First-principles data

In experiments on B2S3 (P21/c), the volume is 20.04 Å³/atom (diffraction). r2SCAN-L predicts that monoclinic B2S3 (P2_1/c, monoclinic) has a volume of 20.8 Å³/atom.
r2SCAN predicts that Al14Ca12O33 (I-4, tetragonal) has a volume of 14.5 Å³/atom.
In experiments on Li2S (Fm-3m), the volume is 15.62 Å³/atom (diffraction). r2SCANh predicts that cubic Li2S has a volume of 15.3 Å³/atom.
HSE06 predicts that S4Sc2Zn thiospinel has a volume of 20.7 Å³/atom.
PBE predicts that cubic Laves phase GdRh2 has a volume of 18.1 Å³/atom.
vdW-DF2 gives H3NaO6Se2 (P2_1/c, monoclinic) a volume of 12.7 Å³/atom.
In the lab, B3NO10Pb3 (Pnma) shows a volume of 13.46 Å³/atom (293 K, diffraction). PBEsol gives B3NO10Pb3 (Pnma, orthorhombic) a volume of 13.6 Å³/atom.
Experimentally, PtTe (R-3m) has a volume of 22.65 Å³/atom (diffraction). AM05 gives PtTe (R-3m, rhombohedral) a volume of 22.7 Å³/atom.
In the lab, Zn4Si2O7(OH)2·H2O (Imm2) shows a volume of 11.53 Å³/atom (diffraction). revPBE gives hemimorphite (Zn4Si2O7(OH)2·H2O) a volume of 12.3 Å³/atom.
rev-vdW-DF2 gives Na3Li(SO4)2·6H2O (R3c, rhombohedral) a volume of 9.7 Å³/atom.
Measurements on Mn2Sb (P4/nmm) find a volume of 18.17 Å³/atom (diffraction). BLYP gives tetragonal Mn2Sb a volume of 17.8 Å³/atom.
r2SCAN-L gives Zn2P2S6 (C2/m) a volume of 20.6 Å³/atom.
optB88-vdW gives α-O3Rh2 a volume of 10.8 Å³/atom.
Measurements on BrK (Fm-3m) find a volume of 35.94 Å³/atom (diffraction). SCAN predicts that rock-salt BrK has a volume of 35.4 Å³/atom.
Experiment gives ZnSe (F-43m) a volume of 22.55 Å³/atom (diffraction). r2SCAN, at 300 K with vibrations gives zinc-blende ZnSe (F-43m) a volume of 22.9 Å³/atom.
Experimentally, InF3 (R-3c) has a volume of 15.19 Å³/atom (diffraction). vdW-DF3-opt2 predicts that InF3 (R-3c) has a volume of 14.4 Å³/atom.
In experiments on Sb2O5 (C2/c), the volume is 11.37 Å³/atom (diffraction). rVV10 gives Sb2O5 (C2/c) a volume of 12.2 Å³/atom.
MACE-MPA-0 (a learned potential that was trained on PBE), at its own relaxed structure and not DFT's predicts that B2 AlRh has a volume of 13.5 Å³/atom.
When LuPd3 (Pm-3m) is measured, the volume is 16.43 Å³/atom (diffraction). HSE06 gives L12 LuPd3 a volume of 16.8 Å³/atom.
PBE+U gives hexagonal CrH (P63/mmc) a volume of 9.7 Å³/atom.
Experiment gives ThC2 (C2/c) a volume of 14.69 Å³/atom (diffraction). B3LYP predicts that alpha-ThC2 (C2/c) has a volume of 16.2 Å³/atom.
SCAN gives Heusler AlHfPd2 (Fm-3m, cubic) a volume of 15.9 Å³/atom.
As measured, Si2Y (P6/mmm) has a volume of 17.53 Å³/atom (diffraction). HSE06+D3 predicts that AlB2-type Si2Y has a volume of 17.9 Å³/atom.
As measured, Bi2O5Se (Aem2) has a volume of 15.91 Å³/atom (293 K, diffraction). revPBE+D3 gives α-Bi2O5Se a volume of 16.1 Å³/atom.
PBE+U predicts that 1T-CrTe2 has a volume of 27.2 Å³/atom.
When BeO (P63mc) is measured, the volume is 6.90 Å³/atom (diffraction). r2SCAN predicts that wurtzite BeO (P6_3mc, hexagonal) has a volume of 6.8 Å³/atom.
When HgCl2 (Pnma) is measured, the volume is 27.37 Å³/atom (diffraction). r2SCAN+rVV10 gives HgCl2 (Pnma) a volume of 26.4 Å³/atom.
In the lab, La4Ni3O10 (Cmce) shows a volume of 12.16 Å³/atom (diffraction). HSE06 gives La4Ni3O10 (Cmce, orthorhombic) a volume of 12.2 Å³/atom.
B3LYP predicts that spinel CdFe2O4 has a volume of 12.1 Å³/atom.
In the lab, Cs2Cd3Te4 (Ibam) shows a volume of 37.08 Å³/atom (diffraction). r2SCAN predicts that Cs2Cd3Te4 (Ibam) has a volume of 39.5 Å³/atom.
RPBE gives La2O6S (C2/c, monoclinic) a volume of 14.6 Å³/atom.
In experiments on MgCr2O4 (Fd-3m), the volume is 10.32 Å³/atom (293 K, diffraction). MS2 gives MgCr2O4 (Cmcm) a volume of 9.3 Å³/atom.